- Mg2Cd3ZnSe6 (space group P2/m, No. 10): SevenNet-0 (machine-learned potential) ΔH_f -0.69 eV atom⁻¹
- SbTeSe4 (space group C2/c), -0.75% biaxial strain in the (001) plane: rev-vdW-DF2 cell volume per atom 26.6 Å³/atom
- CdHg3STe3 (space group Pmm2, No. 25): r²SCAN computed energy gap 0.00 eV
- GaAlBP3 (space group Imm2, No. 44): PBEsol+D3(BJ) CBM effective mass 0.34 m0
- Hf4AuCu2Ga (space group R-3m, No. 166): MACE-MPA-0 (machine-learned potential) elastic modulus C44 26.03 GPa, ν (Hill average) 0.378, longitudinal wave velocity of the polycrystalline aggregate 3.610 km/s, transverse acoustic velocity v_T in polycrystalline form 1.601 km/s, elastic-constant Debye temperature T_D 205.4 K
- NbVMo4 (space group P2_1/m, No. 11), biaxial ε_∥ = +2.4%, (001) plane: PBEsol (remark: doubtful) energy relative to the unstrained structure 20.67 meV per atom
- Cu4Al2InBS8 (space group C2, No. 5), biaxial ε_∥ = -1%, (001) plane: PBEsol cell volume per atom 17.4 Å³/atom
- ordered Mg0.25Zn0.75Po (space group P-43m, No. 215): LAK CBM effective mass 0.02 m0
- GdAsSO2 (space group Cm, No. 8): SevenNet-l3i5 (machine-learned potential) cell volume per atom 18.1 Å³/atom
- rock-salt KBr (space group Fm-3m), +3% uniaxial strain along [111], other dimensions held: evGW0@r²SCAN computed smallest valence-to-conduction band gap at the same k-point 7.653 eV; vs lab value: unstrained KBr (NaCl structure, Fm-3m): band gap = 7.5 eV (approximate value)
- Pt3RhCo6 (space group P3m1, No. 156): HSE06 computed energy gap 0.00 eV
- Sn3PbSe2Te2 (space group Fmm2, No. 42): r²SCAN cell volume per atom 31.4 Å³/atom
- W3Si2 (space group P4/mbm, No. 127), in the Nb3Si2 lattice: PET-OMat-S (machine-learned potential) elastic modulus C44 68.68 GPa, ν (Hill average) 0.393, longitudinal wave velocity of the polycrystalline aggregate 3.898 km/s, transverse acoustic velocity v_T in polycrystalline form 1.635 km/s, elastic-constant Debye temperature T_D 218.1 K
- LiInGa4Se8 (space group P-42m, No. 111): PBEsol CBM effective mass 0.12 m0
- Ni2PdSn4 (space group R-3m, No. 166): optPBE-vdW cell volume per atom 20.0 Å³/atom
- α-quartz GeO2 (space group P3121): r²SCAN (remark: doubtful) orientationally averaged effective hole mass (harmonic average) 5.045 m0
- ordered Mg0.5Cd0.5Se (space group P-4m2, No. 115), in the MgCdS2 lattice: r²SCAN computed smallest valence-to-conduction band gap at the same k-point 2.342 eV
- Ti3O (space group R32, No. 155), at 4 GPa: PET-MAD-S 1.6 (machine-learned potential) cell volume per atom 13.2 Å³/atom; vs lab value: Ti3O (P-31c) at ambient pressure: volume = 13.72 Å³/atom (diffraction)
- CaS2C2O6F6 (space group R-3, No. 148): LDA computed energy gap 6.42 eV
- CoPd7 (space group Fm-3m, No. 225), in the CoFe7 lattice: PBEsol computed energy gap 0.00 eV
- PbSiGe2 (space group Pmm2, No. 25), biaxial ε_∥ = +0.75%, (001) plane: r²SCAN unit-cell parameter a 4.202 Å, b-axis length 4.205 Å, length of lattice vector c 11.95 Å, mass per unit volume 5.987 g/cm³, average nearest-neighbor distance ⟨d_NN⟩ 2.524 Å, shortest center-to-vertex distance in the Si coordination polyhedron 2.466 Å
- Ba2CdO3 (space group I4/mmm, No. 139): LDA CBM effective mass 0.35 m0
- Ti4W5 (space group I4/mmm, No. 139), uniaxially strained by +2.4% along [100]: r²SCAN electronic DOS in a window of about ±0.2 eV centered on the Fermi energy 1.155 states/eV per atom, energy relative to the unstrained structure 5.093 meV per atom, tension-positive uniaxial stress 4.399 GPa
- Pb3CdTe4 (space group R-3m), -2.4% biaxial strain in the (0001) plane: PBEsol energy relative to the unstrained structure 7.413 meV per atom, mean in-plane normal stress in the tension-positive convention -1.596 GPa
- CsNbCl6 (space group F-43m): MS-B86bl cell volume per atom 43.9 Å³/atom
- RhCu5Ir3 (space group Imm2): EV93 electronic DOS in a window of about ±0.2 eV centered on the Fermi energy 1.094 states/eV per atom
- VCl3, sheet: HSEsol (remark: doubtful: this k-mesh is coarse for a metal) E_vac − E_CBM 5.38 eV
- Co8NiAg (space group P3m1): PBEsol+DMFT max. long-lived d moment (PM state) 0.887 μB, maximum equal-time d-shell moment 1.647 μB, mass enhancement factor 2.215
- SnIBr2 (space group C2/m): rev-vdW-DF2 cell volume per atom 42.4 Å³/atom
- CdMg5SSe5 (space group P3m1): PBEsol polycrystalline shear modulus in the Voigt-Reuss-Hill approximation 14.90 GPa, Young's modulus (Voigt–Reuss–Hill average) 40.67 GPa, elastic modulus C11 71.91 GPa, elastic modulus C12 42.88 GPa, elastic modulus C13 37.09 GPa
- Rh4NiPt5 (space group P3m1, No. 156), in the Rh4NiCu5 lattice: r²SCAN+rVV10 (remark: doubtful) magnetic moment per atom 0.38 μ_B/atom
- dibarium trisilicate (space group P2_1, No. 4): PBEsol cell volume per atom 15.5 Å³/atom; vs lab value: volume = 15.67 Å³/atom (diffraction)